Calculated properties

HSE12s gives Ca5Pb3(10-11) [P63/mcm] (film thickness 10.4 Å) (remark: doubtful: the gap is so narrow that the bands may be crossed or inverted) a calculated band-gap energy of 0.12 eV. hybrid DFT (HSE06) predicts that α-cristobalite germanium dioxide(100) (film thickness 5.0 Å) has a calculated band-gap energy of 5.54 eV. Experimentally, bulk GeO2 (rutile, P42/mnm) has a band gap of 4.68 eV. hybrid DFT (HSE06) predicts that CuAgSn2Zn2Mn2Se8 [C2] has a calculated band-gap energy of 0.00 eV. HSE06+D3(BJ) predicts that a two-dimensional crystal of HfSTe [Pm] (2-layer stack) (remark: doubtful: the smearing may have much effect on the result) has a calculated band-gap energy of 0.00 eV. HSE03 predicts that α-Zr2N2S(11-20) (film thickness 3.6 Å) has a calculated band-gap energy of 1.52 eV. When Zr2N2S (P63/mmc) is measured, the optical gap is 2.9 eV (film, nanostructure, 99 nm, ellipsometry). AM05 gives MgZrZn2(110) [Fm-3m] (film thickness 16.1 Å) a calculated band-gap energy of 0.00 eV. rMS-RPBEl gives Ta3V3Rh2(10-10) [R32] (film thickness 10.0 Å) a calculated band-gap energy of 0.00 eV. DFT-PBEsol gives NiTi martensite(001) (film thickness 9.3 Å) a calculated band-gap energy of 0.00 eV. When bulk NiTi (martensite, P21/m) is measured, the band gap is 0 eV (metallic, no gap). DFT-PBEsol predicts that CoFe [Pm-3m] has a calculated band-gap energy of 0.00 eV. Experimentally, CoFe (phase not stated) has a band gap of 0 eV (metallic, no gap). hybrid DFT (HSE06) gives the (11-20) surface of Co3NiCu2 [P-6m2] (3.7 Å film) a calculated band-gap energy of 0.00 eV. hybrid DFT (HSE06) gives In3AgGa4S8 [P4/m] a calculated band-gap energy of 0.40 eV. r2SCAN+SOC gives Au2Ag3In2(001) [C2/m] (film thickness 13.1 Å) a calculated band-gap energy of 0.00 eV. DFT-PBEsol predicts that Cs2AgAuCl2Br4(100) [I4/mmm] (film thickness 3.8 Å) has a calculated band-gap energy of 1.06 eV. hybrid DFT (HSE06) predicts that Fe4PdNi7 [P-1] has a calculated band-gap energy of 0.00 eV. HSEsol predicts that YbNiGa(001) [Pnma] (film thickness 11.0 Å) has a calculated band-gap energy of 0.00 eV. BLYP gives LaV6Sn6(10-11) [P6/mmm] (film thickness 12.7 Å) a calculated band-gap energy of 0.00 eV. DFT-PBEsol gives Mg5Au3 [I4/mcm] a calculated band-gap energy of 0.00 eV. HISS gives Ga4AlN3P2(100) [C2] (film thickness 7.7 Å) (remark: doubtful: the cells may differ in a second way, such as a distortion that only some of them made, so their differences needn't come from the stated change) a calculated band-gap energy of 1.84 eV. hybrid DFT (HSE06) predicts that half-Heusler ZrIrAs(110) (film thickness 4.3 Å) has a calculated band-gap energy of 0.41 eV. DFT-PBEsol gives TiNbCAs(11-20) [P-3m1] (film thickness 6.5 Å) a calculated band-gap energy of 0.00 eV. HSE12s gives FePd2Zn(110) [P4/mmm] (film thickness 3.9 Å) a calculated band-gap energy of 0.00 eV. PBEsol+DMFT gives a two-dimensional crystal of ZrVTe4 [P2/m] (1 layer thick) a calculated band-gap energy of 0.00 eV. DFT (r2SCAN) gives MnZn6Ga6 [C2/m] a calculated band-gap energy of 0.00 eV. hybrid DFT (HSE06) gives the (10-10) surface of Al3As2Sb [P63mc] (7.1 Å film) a calculated band-gap energy of 1.55 eV. hybrid DFT (HSE06) gives a thin film exposing the (010) face of chromia (Cr2O3) (ca. 8 Å thick, outermost chromium exchanged for aluminum) a calculated band-gap energy of 3.35 eV. DFT-PBEsol predicts that BaZn2Si2 [I4/mmm] has a calculated band-gap energy of 0.00 eV. hybrid DFT (HSE06) gives Au3Zn(11-20) [P-6m2] (film thickness 7.3 Å) a calculated band-gap energy of 0.00 eV. mBJ gives Ba2GeTe4 [P21/m] a calculated band-gap energy of 1.04 eV. hybrid DFT (HSE06) gives PdZrAs2 [P4/nmm] a calculated band-gap energy of 0.00 eV. HSEsol predicts that V3Rh2Pt [P4/mmm] has a calculated band-gap energy of 0.00 eV. hybrid DFT (HSE06) predicts that a (001) film of Fe2PdNi6 (about 7 Å thick (on the ordered crystal's own axes), with Co for the outermost Ni) has a calculated band-gap energy of 0.00 eV. sX-LDA gives Sr2Au2PAs [P-6m2] a calculated band-gap energy of 0.00 eV.